DFT results

When Heusler TiNi2Al is calculated with WC, the volume is 12.5 Å^3/atom. When LiCo6P4 (space group P-6m2) is calculated with DFT (PBE), the volume is 11.2 Å^3/atom. We ran DFT (PBEsol) on PtCo7Si4 (space group Pmm2) and found that its volume is 11.0 Å^3/atom. We ran PET-OMAD-S (machine-learned potential) on orthorhombic PdNiGe2 (space group No. 31) (uniaxial strain ∥ [010]: +3%) and found that its volume is 14.6 Å^3/atom. When monoclinic GeSi5 (space group No. 10) (pressurized to 1 GPa) is calculated with SevenNet-0 (machine-learned potential), the volume is 20.7 Å^3/atom. When cubic LaCaAlTiO6 (space group No. 216) is calculated with DFT-LDA, the volume is 10.7 Å^3/atom. We ran DFT (PBE) on Sr3CuFe2O6 (space group P4/mmm) (+2.25% uniaxial strain along [100]) and found that its volume is 13.9 Å^3/atom. We ran LDA+SOC on cubic Al4SbAs3 (space group No. 215) and found that its volume is 23.8 Å^3/atom. We ran DFT (PBEsol) on hexagonal ZnPbSi (space group No. 194) and found that its volume is 20.9 Å^3/atom. When trigonal Re2SSeTe2 (space group No. 156) is calculated with PBE+D3(BJ), the volume is 20.5 Å^3/atom. When SnSi3 (space group P3m1) is calculated with GFN1-xTB (tight binding), the volume is 24.1 Å^3/atom. We ran SevenNet-l3i5 (machine-learned potential) on Tl3RuF6 (space group Fm-3m) and found that its volume is 20.4 Å^3/atom. We ran DFT (PBE) on orthorhombic Hg2Zn2TeSe3 (space group No. 42) and found that its volume is 28.4 Å^3/atom. When monoclinic ScInN2 (space group No. 12) ((001) biaxial strain, ε = -2%) is calculated with PET-MAD-S 1.6 (machine-learned potential), the volume is 11.6 Å^3/atom. In the lab, unstrained Fe (Im-3m) shows a volume of 11.70 Å³/atom (8 K, diffraction). When Fe (space group I4/mmm) (-3.6% biaxial strain in the (110) plane) is calculated with MEAM (force field), the volume is 11.6 Å^3/atom. Experiment gives Rb2KInF6 (Fm-3m) a volume of 18.78 Å³/atom (298 K, diffraction). When elpasolite Rb2KInF6 is calculated with DFT (PBEsol), the volume is 19.0 Å^3/atom. Experimentally, BiScO3 (C2) has a volume of 13.73 Å³/atom (diffraction). We ran DFT (PBEsol) on BiScO3 (space group R3c) and found that its volume is 13.5 Å^3/atom. When monoclinic PtCu3 (space group No. 12) ((100) biaxial strain, ε = -2.25%) is calculated with DFT (r2SCAN), the volume is 12.3 Å^3/atom. When cubic Fe2Zn2OF6 (space group No. 227) is calculated with PBE+U, the volume is 12.0 Å^3/atom. Experimentally, BaMnSb2 (I4/mmm) has a volume of 31.22 Å³/atom (diffraction). When tetragonal BaMnSb2 (space group No. 139) is calculated with DFT (PBE), the volume is 30.5 Å^3/atom. We ran DFT-LDA on Si4GeCSn2 (space group Cm) and found that its volume is 20.0 Å^3/atom. When tetragonal GeTiO3 (space group No. 99) is calculated with PET-OMat-S (machine-learned potential), the volume is 13.4 Å^3/atom. We ran PET-OMAD-S (machine-learned potential) on rhombohedral Zr6CN3 (space group No. 146) (uniaxial strain ∥ [0001]: +0.75%) and found that its volume is 14.3 Å^3/atom. We ran AM05 on rhombohedral LiPtF6 (space group No. 148) (uniaxial strain ∥ [0001]: +0.5%) and found that its volume is 11.9 Å^3/atom. In experiments on unstrained InP (F-43m), the volume is 25.03 Å³/atom (diffraction). When zinc-blende InP (uniaxial strain ∥ [110]: -0.75%) is calculated with Vashishta (force field), the volume is 25.2 Å^3/atom. When orthorhombic HfVO4 (space group No. 65) (uniaxial strain ∥ [001]: +2.25%) is calculated with DFT (PBE), the volume is 11.5 Å^3/atom. Experiment gives unstrained TiO2 (P42/mnm) a volume of 10.39 Å³/atom (diffraction). We ran PET-OMAD-S (machine-learned potential) on cubic TiO2 (space group No. 227) ((110) biaxial strain, ε = -2.25%) and found that its volume is 23.7 Å^3/atom. We ran DFT (PBE) on Na2Nb2O3Se3 (space group R3) and found that its volume is 18.6 Å^3/atom. In the lab, BP (F-43m) shows a volume of 11.77 Å³/atom (diffraction). We ran DFT (PBE) on wurtzite BP (space group No. 186) and found that its volume is 11.7 Å^3/atom. When tetragonal Ge5SiN8 (space group No. 82) ((100) biaxial strain, ε = -1.5%) is calculated with PET-OMAD-S+D3(BJ) (machine-learned potential), the volume is 10.7 Å^3/atom. When cubic BaMnWHfO6 (space group No. 216) is calculated with DFT (PBEsol), the volume is 12.4 Å^3/atom. When rhombohedral Nb3V3As2 (space group No. 155) (uniaxial strain ∥ [11-20]: -0.8%) is calculated with DFT (PBE), the volume is 15.2 Å^3/atom.